{"compound": "Ga3Al5O12", "space_group": "R3", "method": "r2SCAN", "bulk modulus K [GPa]": 247}
{"compound": "YCuSe2", "space_group": "Pnma", "method": "r2SCAN", "bulk modulus K [GPa]": 62}
{"compound": "Y2Mg2Si2Te", "space_group": "P6_3/mmc", "method": "r2SCAN+rVV10", "bulk modulus K [GPa]": 64}
{"compound": "SrZnTe2", "space_group": "Pnma", "method": "r2SCAN+rVV10", "bulk modulus K [GPa]": 35}
{"compound": "lanthanum orthochromite (LaCrO3)", "space_group": "Pnma", "method": "r2SCAN", "bulk modulus K [GPa]": 186, "expt.": "bulk modulus 188 GPa (high-pressure neutron powder diffraction at room temperature)"}
{"compound": "Zr6Zn23Si", "space_group": "Fm-3m", "method": "r2SCAN", "bulk modulus K [GPa]": 114}
{"compound": "Ti4GaC3Sb", "space_group": "R3m", "method": "r2SCAN", "bulk modulus K [GPa]": 161}
{"compound": "aluminum monophosphide (AlP)", "space_group": "P-3m1", "method": "r2SCAN+rVV10", "bulk modulus K [GPa]": 41, "expt.": "AlP (F-43m): bulk modulus 95 GPa"}
{"compound": "Zr3As3Te", "space_group": "I-43m", "method": "r2SCAN", "bulk modulus K [GPa]": 82}
{"compound": "LiBe2GaSe4", "space_group": "I-4", "method": "r2SCAN", "bulk modulus K [GPa]": 61}
{"compound": "Nd2Ni12P7", "space_group": "P-6", "method": "r2SCAN", "bulk modulus K [GPa]": 176}
{"compound": "PaPo2", "space_group": "P-3m1", "method": "r2SCAN+D4", "bulk modulus K [GPa]": 19}